| Crystal | Space group | System | measured | Theory | Remark | Result |
|---|---|---|---|---|---|---|
| Nb2WMo3 | Cmm2 | - | - | HSE06 | - | computed band gap 0.00 eV |
| MoNbSi4 | C2/m | under an applied pressure of 4.5 GPa | - | PBEsol | without LO-TO splitting | top zone-centre optical mode 408 cm-1 |
| Pt3AgMg4Sb4 | P-43m | - | - | PET-OMAD-S (machine-learned potential) | - | volume per atom 21.1 Å^3/atom |
| Zn6TeS4Se | Cm | - | - | PBEsol | - | transverse wave speed c_T in a polycrystalline solid 2.541 km/s; θ_D from elastic constants 306.5 K |
| Ir3Mg2Sb | P-3m1 | - | - | r2SCAN | - | ΔH_f -0.35 eV per atom |
| InLiAg2Br2Cl4 | P1 | - | - | r2SCAN | - | volume per atom 25.5 Å^3/atom |
| Sn3PtS8 | R-3m | - | - | r2SCAN+rVV10 | - | computed band gap 1.10 eV |
| GaHf2C | R3m | - | - | mBEEF | - | DOS near E_F (about ±0.2 eV) 0.250 states/eV per atom; average band velocity magnitude at E_F 6.271 10⁵ m/s; ΔE relative to P63/mmc 33.99 meV per atom |
| Sn2NaCsCl6 | R3 | - | - | PET-MAD-S 1.6 (machine-learned potential) | - | bulk modulus B_0 9 GPa |
| MoVNb2 | Fm-3m | - | - | SevenNet-0 (machine-learned potential) | - | volume per atom 16.5 Å^3/atom |
| PtIn2 | Fm-3m | +0.75% uniaxial strain along [110] | - | WC+SOC | - | computed band gap 0.00 eV |
| chalcopyrite InCuS2 | I-42d | biaxially strained by -2% in the (100) plane | unstrained InCuS2 (I-42d): volume 21.04 Å³/atom (diffraction) | WC | - | volume per atom 20.6 Å^3/atom |
| AlW2Ti3 | P4/mmm | - | - | HSE06 | - | volume per atom 16.1 Å^3/atom |
| Cd4SSe3 | Pm | biaxially strained by +0.8% in the (001) plane | - | PET-OMat-S (machine-learned potential) | - | volume per atom 29.2 Å^3/atom |
| CdZn3S4 | Amm2 | - | - | MS1 | - | volume per atom 21.3 Å^3/atom |
| Bi2Mg2S4IBr | Cm | - | - | r2SCAN | - | static dielectric constant 22.9 |
| Ti5NbC6 | P-3m1 | uniaxially strained by +1.5% along [0001] | - | AM05 | - | DOS near E_F (about ±0.4 eV) 0.231 states/eV per atom |
| HfSiC2 | Pmn2_1 | - | - | BEEF-vdW | - | volume per atom 11.5 Å^3/atom |
| SnInAu2Sb2 | R3m | - | - | PBEsol | - | elastic constant C33 84.10 GPa; elastic constant C44 11.92 GPa; Poisson's ratio from the Hill-averaged bulk and shear moduli 0.456; speed of sound (longitudinal, polycrystalline) 3.039 km/s; transverse wave speed c_T in a polycrystalline solid 0.867 km/s; θ_D from elastic constants 100.8 K |
| GaInCu2Te2Se2 | P1 | - | - | PET-OMAD-S (machine-learned potential) | - | minimum optical phonon frequency ω_min at the Γ point (imaginary modes negative) 52.00 cm-1 |
| Ta6GaSi | Pm-3 | - | - | HISS | - | volume per atom 16.9 Å^3/atom |
| HfZr2Al | I4/mmm | - | - | r2SCAN | - | ρ 7.693 g cm⁻³; mean nearest-neighbour (NN) spacing 3.025 Å; a 4.279 Å; lattice parameter c 9.147 Å; average distance from the Hf site to its 12 nearest neighbors 3.096 Å |
| Sn2CdMgP2As2 | P1 | uniaxially strained by -1.5% along [100] | - | HSE06 | - | minimum optical phonon frequency ω_min at the Γ point (imaginary modes negative) 62.69 cm-1 |
| Al2PdZr2 | P4/mbm | - | - | N12 | - | volume per atom 18.3 Å^3/atom |